DFT results

WC gives Y3TaO7 (Cmcm) a theoretical minimum direct energy gap of 3.516 eV.
DFT-LDA predicts that Mg<sub>2</sub>SnSiO<sub>6</sub> (R3, #146) (remark: doubtful: it includes the strain energy of another functional's geometry) has an enthalpy of formation of -2.74 eV per atom.
DFT (PBEsol) predicts that Sc<sub>3</sub>Ga<sub>2</sub>N<sub>5</sub> (C2/m, #12) (-1.5% equibiaxial strain in (001)) has a lattice parameter along the a axis of 9.545 Å, a unit cell dimension b of 4.371 Å, a cell parameter along the c axis of 6.770 Å, a mass per unit volume of 5.504 g/cm3, a mean nearest-neighbour (NN) spacing of 2.088 Å and a min. Ga–1NN distance of 2.038 Å.
DFT (PBE) predicts that Co4GeSi (P-6m2) has an electronic density of states near the Fermi level (within about 0.2 eV) of 0.950 states/eV per atom.
DFT (PBEsol) gives In<sub>2</sub>GaAlO<sub>6</sub> (R3, #146) (-0.75% uniaxial strain parallel to [1-100]) (remark: doubtful) an orientationally averaged effective hole mass (harmonic average) of 1.632 m_0.
MACE-MPA-0 (machine-learned potential) gives Sc<sub>3</sub>AlN (Pm-3m, #221) a cell volume per atom of 17.1 Å3/atom.
DFT (r2SCAN) gives Pt3PdGe2Si2 (Pm) (at 2 GPa) a lattice parameter along the a axis of 5.654 Å, a unit cell dimension b of 3.612 Å, a cell parameter along the c axis of 6.087 Å, a mass per unit volume of 11.93 g/cm3, a mean nearest-neighbour (NN) spacing of 2.441 Å and a min. Si–1NN distance of 2.394 Å.
DFT (PBEsol) predicts that Zn<sub>2</sub>SnGeO<sub>6</sub> (R3, #146) (-0.8% equibiaxial strain in (10-10)) has a theoretical minimum direct energy gap of 1.451 eV.
PET-OMat-S (machine-learned potential) predicts that Ba<sub>2</sub>SrTi<sub>3</sub>O<sub>9</sub> (Cmm2, #35) (under biaxial strain of -3.6% in the (010) plane, other dimensions fixed) (remark: doubtful: the cell's symmetry or starting geometry may have kept it from a lower structure) has a ΔE vs. the undeformed cell of 34.27 meV per atom and a mean in-plane stress (negative in compression) of -11.04 GPa.
DFT (PBEsol) gives MoSi<sub>3</sub>C<sub>4</sub> (P3m1, #156) an electronic density of states near the Fermi level (within about 0.2 eV) of 0.261 states/eV per atom.
GW (G0W0@PBE) predicts that GaAl<sub>2</sub>N<sub>3</sub> (Immm, #71) has a theoretical band-gap energy of 3.82 eV. When GaAl2N3 (alloy, P63mc) is measured, the band gap is 4.87 eV (film, optical transmittance and reflectance).
DFT (PBEsol) predicts that vacancy-ordered double perovskite Cl$_6$Cs$_2$Pt (Fm$\bar{3}$m) (uniaxial ε_[111] = +1%, ε$_⊥$ = 0) has an electron band mass of 0.85 m_0.
PBE0@PBE gives ZnSiS<sub>3</sub> (Cc, #9) (-1.5% uniaxial strain parallel to [001]) a theoretical minimum direct energy gap of 4.240 eV.
SevenNet-0 (machine-learned potential) gives FeNiB<sub>2</sub> (Pmn2<sub>1</sub>, #31) (remark: doubtful: it relaxed to a cell whose proportions differ from the given one's by over 8%) a cell volume per atom of 8.0 Å3/atom.
BLYP predicts that Cs<sub>2</sub>MnSnTe<sub>4</sub> (Fddd, #70) has a theoretical band-gap energy of 0.37 eV.
MACE-MPA-0 (machine-learned potential) predicts that BaPbHf<sub>2</sub>O<sub>6</sub> (P4/mmm, #123) has a lowest zone-centre optic mode frequency (negative when imaginary) of -86.68 cm-1.